Calculated properties

ordered W<sub>0.375</sub>Mo<sub>0.625</sub>N in P-6m2, at 8 gigapascals
functional: DFT-r2SCAN
V/N: 9.9 A^3/atom

WMoSe2Te2 in P3m1
functional: DFT (LDA)
theoretical bandgap energy: 0.62 eV

Sr<sub>2</sub>TiN<sub>2</sub>Cl<sub>2</sub> in I4/mmm
functional: DFT-PBEsol
V/N: 17.8 A^3/atom

ScGaAlN<sub>3</sub> in P3m1
functional: DFT-PBEsol
lowest zone-centre optic mode frequency (negative when imaginary): 134.7 cm^-1
mean high-frequency relative permittivity: 8.013

Ga2SeS, sheet, +1% uniaxial strain along a shortest lattice vector
functional: DFT-HSE06
remark: doubtful
electron affinity: 3.57 eV

RbScO2 in P63/mmc, -4.5% biaxial strain in the (0001) plane
functional: DFT (LDA)
hole effective mass m<sub>h</sub>* harmonically averaged over directions: 1.191 m_0
strain energy: 56.74 meV/atom
average in-plane stress (σ<sub>xx</sub> + σ<sub>yy</sub>)/2 (tensile > 0): -15.84 GPa

Li<sub>2</sub>TaNbO<sub>6</sub> in R3, at 3 gigapascals
functional: DFT-PBEsol
relative volume change: -3.302 %

chromium(III) oxychloride, free-standing 2D crystal
functional: DFT-r2SCAN
electron affinity: 4.63 eV

delta3-molybdenum mononitride
functional: DFT (LDA)
DOS within ~0.4 eV of E<sub>F</sub>: 0.399 states/eV per atom

CaPbRu<sub>2</sub>O<sub>6</sub> in I-42m
functional: DFT (LDA)
DOS within ~0.2 eV of E<sub>F</sub>: 0.768 states/eV per atom
spin polarisation near the Fermi level: -25.62 %
largest on-site spin moment: 0.295 Bohr magnetons

Fe4N in Pm-3m
functional: DFT (LDA)
unit cell dimension a: 3.645 angstrom
density: 8.138 g/cm^3
nearest-neighbor distance averaged over all atoms: 1.974 angstrom
observed: a = 3.802 Å (cubic, powder, in-house X-ray diffraction), density = 7212 kg/m³ (E2_1 cubic)

Ba<sub>2</sub>ZrPbO<sub>6</sub> in P4/mmm
functional: vdW-DF-cx
theoretical bandgap energy: 1.34 eV

CuPt-ordered GaP<sub>0.5</sub>As<sub>0.5</sub>, (0001)-plane biaxial strain: +2%
functional: AM05
strain energy: 9.206 meV/atom
average in-plane stress (σ<sub>xx</sub> + σ<sub>yy</sub>)/2 (tensile > 0): 3.151 GPa

Ta<sub>3</sub>VS<sub>10</sub> in Amm2
functional: AM05
theoretical bandgap energy: 0.33 eV

CuBaH<sub>3</sub> in Pm-3m
functional: DFT-PBEsol
unit cell dimension a: 3.869 angstrom
density: 5.844 g/cm^3
nearest-neighbor distance averaged over all atoms: 2.095 angstrom

SnSi2Ge3 in P3m1, +1.6% uniaxial strain along [1-100]
functional: PET-OMAD-S (machine-learned potential)
strain energy: 1.687 meV/atom
uniaxial stress (tension positive): 1.440 GPa

SbFeO2F2 in C2/c, +1% biaxial strain in the (100) plane
functional: DFT-r2SCAN
magnetization M: 0.00 Bohr magnetons per atom

ordered Na<sub>0.25</sub>Cs<sub>0.75</sub>H in Pmmm
functional: DFT-PBE
formation energy per atom: -0.09 eV/atom

zinc-blende CdS in F-43m, +2% uniaxial strain along [001]
functional: GW (G0W0@PBE)
theoretical min. direct gap: 1.888 eV
observed: unstrained CdS (sphalerite, F-43m): band gap = 2.42 eV (298 K)

ordered MoSe<sub>0.5</sub>Te<sub>1.5</sub>, free-standing 2D crystal, uniaxial Δa/a<sub>0</sub> = -0.5%, with a the shortest lattice vector
functional: DFT-HSE06
remark: doubtful
electron affinity: 3.80 eV

Ti<sub>2</sub>V<sub>2</sub>Si<sub>3</sub>Ge in Pm
functional: PET-MAD-S 1.6 (machine-learned potential)
lowest zone-centre optic mode frequency (negative when imaginary): 143.6 cm^-1

CuGaW<sub>2</sub>O<sub>8</sub> in P2, (001)-plane biaxial strain: -3%
functional: MACE-MPA-0 (machine-learned potential)
strain energy: 14.10 meV/atom
average in-plane stress (σ<sub>xx</sub> + σ<sub>yy</sub>)/2 (tensile > 0): -6.801 GPa

LaAlH<sub>6</sub> in R-3m, (0001)-plane biaxial strain: -0.5%
functional: MACE-MPA-0+D3(BJ) (machine-learned potential)
lowest zone-centre optic mode frequency (negative when imaginary): -288.3 cm^-1

ordered Ba<sub>0.5</sub>Ca<sub>0.5</sub>F<sub>2</sub> in P4/mmm, (001)-plane biaxial strain: +2%
functional: DFT-r2SCAN
unit cell dimension a: 4.154 angstrom
c-axis length: 5.879 angstrom
density: 4.147 g/cm^3
nearest-neighbor distance averaged over all atoms: 2.490 angstrom
shortest center-to-vertex distance in the F coordination polyhedron: 2.462 angstrom
longest F–neighbour distance in the first coordination sphere: 2.938 angstrom

SnO2 in P6222
functional: SevenNet-0 (machine-learned potential)
V/N: 23.4 A^3/atom
observed: SnO2 (P42/mnm): volume = 11.92 Å³/atom (diffraction)

Hf2TaNbC4 in Imm2
functional: DFT-PBEsol
remark: doubtful: it includes the strain energy of another functional's geometry
formation energy per atom: -0.84 eV/atom

Ti<sub>2</sub>Ta<sub>2</sub>Si<sub>3</sub>Ge in Pmm2, +3.6% biaxial strain in (001), no Poisson relaxation
functional: MACE-MPA-0 (machine-learned potential)
strain energy: 40.99 meV/atom
average in-plane stress (σ<sub>xx</sub> + σ<sub>yy</sub>)/2 (tensile > 0): 10.77 GPa

ordered W<sub>0.25</sub>Mo<sub>0.75</sub>S<sub>2</sub> in Imm2, (010)-plane biaxial strain: -1.5%
functional: MACE-MPA-0+D3(BJ) (machine-learned potential)
strain energy: 9.475 meV/atom
average in-plane stress (σ<sub>xx</sub> + σ<sub>yy</sub>)/2 (tensile > 0): -5.864 GPa

Nd<sub>3</sub>FeCo<sub>8</sub>Cd<sub>6</sub> in Cmmm
functional: DFT-PBE
formation energy per atom: 0.06 eV/atom

ZrGeO4 in P2/c
functional: DFT-PBE
remark: doubtful
hole effective mass m<sub>h</sub>* harmonically averaged over directions: 2.683 m_0

Sr<sub>2</sub>Ti<sub>2</sub>O<sub>3</sub>Se<sub>3</sub> in Cmmm, at 3 gigapascals
functional: DFT-PBE
unit cell dimension a: 7.546 angstrom
lattice parameter b: 9.364 angstrom
c-axis length: 5.136 angstrom
density: 5.087 g/cm^3
nearest-neighbor distance averaged over all atoms: 2.346 angstrom
shortest center-to-vertex distance in the O coordination polyhedron: 1.928 angstrom

Hf6GaPb in Pm-3
functional: DFT-PBE
DOS within ~0.2 eV of E<sub>F</sub>: 1.044 states/eV per atom